Calculated properties

With vdW-DF-C09, we obtain for SnMgO2 (space group Imma) (+2% biaxial strain in the (001) plane) a theoretical min. direct gap of 1.495 eV. Calculations on GaAl$_{2}$Bi$_{3}$ (space group Imm2, #44) with PBEsol yield a heat of formation of 0.09 eV per atom. With PBE, we obtain for SiSn (space group R3m) (-3% biaxial strain in the (0001) plane, other dimensions held) (remark: doubtful) a CBM effective mass of 0.23 m0. As measured, unstrained TiO2 (anatase, I41/amd) has a smallest direct gap of 3.5 eV. With GFN1-xTB (tight binding), we obtain for TiO2 (space group P6422) (-1% biaxial strain in the (0001) plane) a theoretical min. direct gap of 3.206 eV. Calculations on ordered CdS$_{0.875}$Se$_{0.125}$ (space group P3m1, #156) with MACE-MPA-0 (machine-learned potential) yield a V/N of 26.8 Å³ per atom. Calculations on CSi$_{7}$ (space group Amm2, #38) (under uniaxial strain of -1% in the [010] direction) with PET-OMat-S (machine-learned potential) yield a V/N of 17.5 Å³ per atom. With PBEsol, we obtain for a sheet of ZrPbPBr (+1.6% biaxial strain in its plane) an average nearest-neighbor distance of 2.661 Å, a thickness between the outermost atoms of 7.375 Å, a shortest center-to-vertex distance in the Pb coordination polyhedron of 2.662 Å and a longest Pb–neighbour distance in the first coordination sphere of 2.662 Å. Calculations on ZrTa$_{3}$Si$_{2}$ (space group Pmc2$_{1}$, #26) (biaxial ε$_{∥}$ = +3%, (001) plane) with PBEsol yield a V/N of 17.2 Å³ per atom. Calculations on HfGeTi$_{2}$O$_{8}$ (space group Pmm2, #25) with r²SCAN+rVV10 (remark: doubtful) yield a cell length c of 11.44 Å. Experimentally, unstrained TiSe2 (1T, normal state (1x1x1), P-3m1) has a band gap of 0.08 eV (300 K, ARPES). Calculations on 1T-TiSe$_{2}$ (biaxial ε$_{∥}$ = -1.6%, (0001) plane) with PBEsol yield a theoretical E$_{gap}$ of 0.00 eV. Calculations on BaSi (space group Cmcm) (at 1 GPa) with PBE (remark: doubtful) yield an average band velocity magnitude at E$_{F}$ of 3.021 10⁵ m/s. Calculations on Cd2SeTe (space group R3m) (+2% biaxial strain in the (0001) plane) with PBE yield a lowest optical phonon frequency at Γ (imaginary shown as negative) of 31.95 1/cm. Calculations on Cr$_{4}$Ti$_{2}$Si$_{5}$ (space group Ibam, #72) with PBE yield a net magnetic moment μ of 0.00 μB per atom. Calculations on Ga$_{3}$AlAs$_{3}$Sb (space group Cm, #8) (under uniaxial strain of -1.6% in the [001] direction) with PBEsol yield a strain energy of 2.086 meV per atom and a σ (uniaxial, tension positive) of -1.635 GPa. With PBEsol, we obtain for cubic LaAlO3 (space group Pm-3m) (-1.5% uniaxial strain along [111]) a lowest optical phonon frequency at Γ (imaginary shown as negative) of 147.4 1/cm. Experimentally, Mn3O4 (I41/amd) has a volume of 11.16 Å³/atom (diffraction). Calculations on Mn3O4 (space group F-43m) with PBE yield a V/N of 11.1 Å³ per atom. Calculations on SnGe$_{2}$SiO$_{8}$ (space group C2/m, #12) with r²SCAN+D3(BJ) (remark: doubtful: it includes the strain energy of another functional's geometry) yield a heat of formation of -2.10 eV per atom. With HSE06, we obtain for HfZrO4 (space group P-4m2) a theoretical min. direct gap of 5.983 eV. Experimentally, unstrained ScTlS2 (P63/mmc) has a band gap of 1.51 eV (optical). Calculations on ScTlS$_{2}$ (space group P6$_{3}$/mmc, #194) (biaxial ε$_{∥}$ = -1.2%, (10-10) plane) with HSE06 yield a theoretical E$_{gap}$ of 1.46 eV. Calculations on Sr$_{3}$CdF$_{8}$ (space group Pm-3m, #221) with PBE yield an elastic stiffness constant C$_{44}$ of 19.50 GPa, a polycrystalline Poisson's ratio ν (Hill average) of 0.334, an isotropic aggregate V$_{P}$ of 4.809 km/s, a S-wave velocity of the polycrystalline material of 2.399 km/s and a Debye temperature from elastic wave velocities of 318.1 K. With REBO (force field), we obtain for an isolated sheet of MoS$_{2}$ (in-plane uniaxial ε = +1.5%, ⊥ shortest lattice translation, other dimensions kept constant) (remark: without LO-TO splitting) an ω$_{max}$(Γ) of 501 1/cm. Calculations on KNaCoO2 (space group Cccm) with PBE+U yield a net magnetic moment μ of 0.00 μB per atom. Measurements on YCo3B2 (P6/mmm) find a volume of 11.11 Å³/atom (diffraction). Calculations on YCo3B2 (space group P6/mmm) with PBE yield a V/N of 10.9 Å³ per atom. Calculations on AlN (under uniaxial strain of +1.5% in the [11-20] direction) with MACE-MPA-0+D3(BJ) (machine-learned potential) yield a strain energy of 2.130 meV per atom and a σ (uniaxial, tension positive) of 4.349 GPa.